Simulation summary

* triclinic FePdF6 [P-1]: r2SCAN+U largest atomic magnetic moment 4.06 Bohr magnetons, Js 0.11 T, ferromagnetic stabilization energy relative to the lowest competing magnetic order -86 meV per magnetic atom
* orthorhombic Cs2O3(ClO4) [Amm2]: r2SCAN meta-GGA (remark: the magnetic order is undecided) largest atomic magnetic moment 0.30 Bohr magnetons, Js 0.06 T, ferromagnetic stabilization energy relative to the lowest competing magnetic order 0.0 meV per magnetic atom
* triclinic Mo3S4 [P-1]: r2SCAN meta-GGA largest atomic magnetic moment 0.29 Bohr magnetons, Js 0.00 T, Fermi-level spin polarization magnitude 0.0 %, ferromagnetic stabilization energy relative to the lowest competing magnetic order -2 meV per magnetic atom
* tetragonal UPSe [P4/nmm]: DFT (PBE) largest atomic magnetic moment 2.00 Bohr magnetons, Js 0.42 T, Fermi-level spin polarization magnitude 86 %, ferromagnetic stabilization energy relative to the lowest competing magnetic order 10 meV per magnetic atom [experiment: ordered moment = 1.4 μB (ZrSiS type, for U); UPSe (I4/mmm): saturation moment per atom = 0.3433 μB (5 K, spontaneous moment from easy-axis magnetisation)]
* orthorhombic VFe3Ni4 [Cmmm]: r2SCAN+rVV10 largest atomic magnetic moment 2.96 Bohr magnetons, Js 1.26 T, Fermi-level spin polarization magnitude 25 %, ferromagnetic stabilization energy relative to the lowest competing magnetic order 40.4 meV per magnetic atom
* cubic Ta3FeH8 [Pm-3m]: r2SCAN meta-GGA largest atomic magnetic moment 2.13 Bohr magnetons, Js 0.23 T, Fermi-level spin polarization magnitude 26 %, ferromagnetic stabilization energy relative to the lowest competing magnetic order 44 meV per magnetic atom
* Ag2RuTaO6 [C2/c]: r2SCAN meta-GGA largest atomic magnetic moment 1.49 Bohr magnetons, Js 0.00 T, ferromagnetic stabilization energy relative to the lowest competing magnetic order -55 meV per magnetic atom
* LiMnF4 [C2/m]: r2SCAN meta-GGA largest atomic magnetic moment 3.22 Bohr magnetons, Js 0.72 T, ferromagnetic stabilization energy relative to the lowest competing magnetic order 0.0 meV per magnetic atom
* tetragonal KCo4S4 [I4/mmm]: r2SCAN meta-GGA (remark: the magnetic order is undecided) largest atomic magnetic moment 2.14 Bohr magnetons, Js 0.00 T, Fermi-level spin polarization magnitude 0.0 %, ferromagnetic stabilization energy relative to the lowest competing magnetic order -3 meV per magnetic atom
* ScTiAs2 [R-3m]: r2SCAN meta-GGA largest atomic magnetic moment 0.36 Bohr magnetons, Js 0.06 T, Fermi-level spin polarization magnitude 35 %, ferromagnetic stabilization energy relative to the lowest competing magnetic order 6 meV per magnetic atom
* Ar2KRuF6 [Fm-3m]: r2SCAN meta-GGA largest atomic magnetic moment 1.62 Bohr magnetons, Js 0.00 T, ferromagnetic stabilization energy relative to the lowest competing magnetic order 0.0 meV per magnetic atom
* rhombohedral NiTiF6 [R-3]: r2SCAN meta-GGA largest atomic magnetic moment 1.73 Bohr magnetons, Js 0.00 T, ferromagnetic stabilization energy relative to the lowest competing magnetic order -4 meV per magnetic atom
* orthorhombic Cs3V2Br7 [Cmmm]: r2SCAN+U largest atomic magnetic moment 2.54 Bohr magnetons, Js 0.00 T, ferromagnetic stabilization energy relative to the lowest competing magnetic order -96 meV per magnetic atom
* RbNaMn2O4 [C2/m]: r2SCAN+U+rVV10 largest atomic magnetic moment 3.34 Bohr magnetons, Js 0.00 T, ferromagnetic stabilization energy relative to the lowest competing magnetic order -43 meV per magnetic atom
* cubic CsFeSiO4 [F-43m]: r2SCAN+U largest atomic magnetic moment 3.80 Bohr magnetons, Js 0.00 T, ferromagnetic stabilization energy relative to the lowest competing magnetic order -19 meV per magnetic atom
* double perovskite Ca2CoTeO6: r2SCAN meta-GGA largest atomic magnetic moment 2.55 Bohr magnetons, Js 0.00 T, ferromagnetic stabilization energy relative to the lowest competing magnetic order -19 meV per magnetic atom [experiment: ordered moment = 2.37 μB (for Co, at 2.2 K, by neutron diffraction, on a powder)]
* triclinic CoVO3 [P-1]: r2SCAN+U largest atomic magnetic moment 2.53 Bohr magnetons, Js 0.00 T, ferromagnetic stabilization energy relative to the lowest competing magnetic order -24 meV per magnetic atom
* ZnNiTcO4 [Imm2]: r2SCAN+U largest atomic magnetic moment 1.66 Bohr magnetons, Js 0.00 T, ferromagnetic stabilization energy relative to the lowest competing magnetic order -79 meV per magnetic atom
* tetragonal CuMgF4 [I4_1md]: r2SCAN meta-GGA largest atomic magnetic moment 0.78 Bohr magnetons, Js 0.00 T, ferromagnetic stabilization energy relative to the lowest competing magnetic order -2.9 meV per magnetic atom
* tetragonal BaMnAsH [P4/nmm]: r2SCAN meta-GGA largest atomic magnetic moment 4.01 Bohr magnetons, Js 0.00 T, ferromagnetic stabilization energy relative to the lowest competing magnetic order -415 meV per magnetic atom
* orthorhombic Cs2MoI3Br3 [Amm2]: r2SCAN+rVV10 largest atomic magnetic moment 2.08 Bohr magnetons, Js 0.00 T
* K2V4O9 [I-4]: r2SCAN+U (remark: the magnetic order is undecided) largest atomic magnetic moment 0.73 Bohr magnetons, Js 0.18 T, ferromagnetic stabilization energy relative to the lowest competing magnetic order 0.0 meV per magnetic atom
* monoclinic manganese dibromide [P2/m]: r2SCAN+rVV10 largest atomic magnetic moment 4.47 Bohr magnetons, Js 0.38 T, ferromagnetic stabilization energy relative to the lowest competing magnetic order -41 meV per magnetic atom [experiment: MnBr2 (trigonal, P-3m1): ordered moment = 5 μB (for Mn, 1.35 K)]
* tetragonal KFeNiAs2 [P4/nmm]: r2SCAN meta-GGA largest atomic magnetic moment 2.86 Bohr magnetons, Js 0.00 T, Fermi-level spin polarization magnitude 0.0 %, ferromagnetic stabilization energy relative to the lowest competing magnetic order -298 meV per magnetic atom